MACE-MPA-0 (machine-learned potential) gives Ga on the Fe site in CoFeSi4 (space group R-3m) (1 out of 4) a substitution energy of 2.2 eV. HSEsol gives ZnHg2SeTe2(100) surface (space group Imm2) (8.8 Å thick layer) a computed smallest direct gap of 1.382 eV. PBE+D3(BJ) predicts that a two-dimensional crystal of MoSeTe (space group P-3m1) (1-layer) has a formation energy of -0.3 eV/atom. rigid-ion Morse (force field) predicts that ZnMg3O4(11-20) surface (space group R-3m) (6.0 Å thick layer) has a surface energy of 2.0 J/m2. AM05 gives LiCrSSe (space group R3m) a magnetic moment of 0.8 μB/atom. SevenNet-l3i5 (machine-learned potential) gives B2NP (space group R3m) (remark: doubtful: it relaxed to a cell whose proportions differ from the given one's by over 8%) a formation energy of -0.3 eV/atom. optB88-vdW gives SnTi2TaSe8 (space group P2/m) a density of states within about 0.4 eV of the Fermi level of 0.358 states/eV per atom. r2SCAN meta-GGA predicts that O on the Cl site in ZrPCl (space group P3m1) (+2.4% (0001) epitaxial strain, dopant fraction 1/9) (remark: doubtful: it includes the strain energy of another functional's geometry) has a substitution energy of -0.2 eV. DFT (PBE) gives chalcopyrite silver aluminum selenide (space group I-42d) a volume of 25 Å³/atom. In experiments on AgAlSe2 (I-42d), the volume is 23.83 Å³/atom (diffraction). DFT-LDA gives C11b AlCr2(110) surface (space group I4/mmm) (8.4 Å thick layer) (remark: doubtful) a computed band gap of 0.0 eV. DFT (PBE) predicts that a sheet of Zn6P3ICl2 (remark: doubtful) has an ionization potential of 3.9 eV. DFT (PBEsol) gives Nb on the Ti site in titanium dioxide (space group P3_121) (1 out of 9) a lattice constant a of 5.758 Å, a lattice constant c of 6.318 Å, a mean distance from the doped site to its 4 nearest neighbours of 1.851 Å and a change in volume per atom of 2.069 %.